BaGaSn2 (P21/m) was studied in r²SCAN (remark: metallic, and in good metals electrons carry most of the heat), where its bulk over shear modulus equals 2.51, its longitudinal sound speed equals 3.22 km/s, its transverse sound speed equals 1.64 km/s, its mean sound speed equals 1.84 km/s, its Debye temperature equals 176 K and its minimum lattice thermal conductivity equals 0.37 W/(m K).
AuSe (I4/m) was studied in r2SCAN+rVV10, where its volume equals 23.6 Å³ per atom. Experimentally, AuSe (C2/m) has a volume of 23.02 Å³/atom (diffraction).
C10H21ClCuN3Si (P-1) was studied in r2SCAN+rVV10, where its field gradient Vzz (Cu) equals -12.1 ×10²¹ V/m², its field gradient's asymmetry (Cu) equals 0.25, its quadrupole coupling size (Cu) equals 64.2 MHz, its highest NQR line (Cu) equals 32.5 MHz, its field gradient Vzz (Si) equals 4.75 ×10²¹ V/m² and its field gradient's asymmetry (Si) equals 0.35.
MoNi3Pd3 (P63/m) was studied in r²SCAN, where its states at the Fermi level equals 0.57 per eV per atom.
Sr3Ga3Al2 (Cmcm) was studied in r²SCAN, where its mean interband ε2 from 800 to 2500 nm equals 23.
Within r²SCAN, Ni20AlB14 (Fm-3m) is found to have a states at the Fermi level of 0.62 per eV per atom.
Within HSE, CsKPbO3 (Cmcm) is found to have a calculated least direct gap of 2.71 eV, a calculated band gap with spin-orbit coupling of 2.71 eV and a calculated least direct gap with spin-orbit coupling of 2.71 eV.
Within r2SCAN+U, BaCdPuO5 (C2/c) is found to have an electrons per atom (filled shells, Pu 5f) of 4.7, a band centre from the valence band top (filled shells, Pu 5f) of -1.92 eV, an electrons per atom (filled shells, O 2p) of 4.8 and a band centre from the valence band top (filled shells, O 2p) of -2.37 eV.
Within r2SCAN shifted to the HSE06 gap+SOC, HgCd2Te3 (Cc) is found to have a calculated onset above band gap of 0.00 eV, an onset of direct absorption at 10 per μm of 1.91 eV, a direct absorption at 589 nm of 5.6 per μm and an efficiency of an ideal solar cell 0.5 μm thick by direct absorption of 20.8 %.
Within r²SCAN, Hf2Al6Ge (C2/m) is found to have an absorption of a small sphere in water (400 to 700 nm) of 9.4 μm²/μm³ and an absorption of a small sphere in water (700 to 1350 nm) of 3.3 μm²/μm³.
Within r²SCAN, La2MgPd3Si4 (P-4m2) is found to have a field gradient Vzz (La) of 6.09 ×10²¹ V/m², a field gradient's asymmetry (La) of 0.14, a quadrupole coupling size (La) of 30.3 MHz, a highest NQR line (La) of 6.49 MHz, a field gradient Vzz (Mg) of -0.66 ×10²¹ V/m² and a field gradient's asymmetry (Mg) of 0.00.
HfAu8Zn2 (C2/m) was studied in r²SCAN, where its absorption of a small sphere in water (400 to 700 nm) equals 15 μm²/μm³ and its absorption of a small sphere in water (700 to 1350 nm) equals 3.5 μm²/μm³.
Within r2SCAN+U+rVV10 shifted to the HSE06 gap, TlMgFeCl5 (C2/c) is found to have an onset of direct absorption at 1 per μm of 4.04 eV, a calculated onset above band gap of 0.39 eV, an onset of direct absorption at 10 per μm of 5.69 eV, a direct absorption at 589 nm of 0.00 per μm and an efficiency of an ideal solar cell 0.5 μm thick by direct absorption of 0.1 %.
Within r2SCAN+U, Ra2Cu2VF12 (P-1) is found to have a mean Bader basin volume (Ra) of 27.0 Å³, a mean Bader basin volume (Cu) of 8.8 Å³, a mean Bader basin volume (V) of 6.4 Å³ and a mean Bader basin volume (F) of 13.5 Å³.
Na2Sn(PO4)2 (P-3) was studied in r²SCAN, where its energy above hull equals 0.0 meV/atom, its cohesive energy equals 5.00 eV/atom, its density equals 3.40 g/cm³ and its formation energy with spin-orbit coupling equals -2.315 eV/atom.
Within r²SCAN, SrLa2Ir9 (R-3m) is found to have a mean Bader basin volume (Sr) of 15.8 Å³, a mean Bader basin volume (La) of 19.2 Å³ and a mean Bader basin volume (Ir) of 18.7 Å³.
Within r²SCAN, Sc3Zn4Ge4 (C2/m) is found to have a volume of 17.4 Å³ per atom.
Within r²SCAN, Bi2In4S9 (P-3c1) is found to have an elastic constant (C11) of 116 GPa, an elastic constant (C12) of 66.1 GPa, an elastic constant (C13) of 54.8 GPa, an elastic constant (C33) of 105 GPa, an elastic constant (C44) of 23.4 GPa and an elastic constant (C14) of 0.7 GPa.
Sr5Sn2Te2 (Cmce) was studied in r²SCAN, where its r2SCAN gap without the coupling equals 1.07 eV.
TiCuGa (Imma) was studied in r²SCAN, where its absorption of a small sphere in water (400 to 700 nm) equals 18 μm²/μm³ and its absorption of a small sphere in water (700 to 1350 nm) equals 5.6 μm²/μm³.
Within HSE, RbCm2F8 (C2/m) is found to have a calculated band gap of 0.00 eV.
Ni5Ge2 (Cccm) was studied in r²SCAN, where its nearest neighbours (Ni–Ge) equals 2.35 Å.
Rb2Te2 (Pbam) was studied in r2SCAN+rVV10, where its bulk over shear modulus equals 1.58, its longitudinal sound speed equals 2.63 km/s, its transverse sound speed equals 1.54 km/s, its mean sound speed equals 1.71 km/s, its Debye temperature equals 151 K and its minimum lattice thermal conductivity equals 0.28 W/(m K).
Within r²SCAN, Ag2Au3 (P-1) is found to have a volume of 17.4 Å³ per atom.